DFT results

In the lab, YPtSb (F-43m) shows a band gap of 0.16 eV (high-temperature resistivity). When half-Heusler yttrium platinum antimonide is calculated with PBEsol, the calculated smallest valence-to-conduction band gap at the same k-point is 0.358 eV.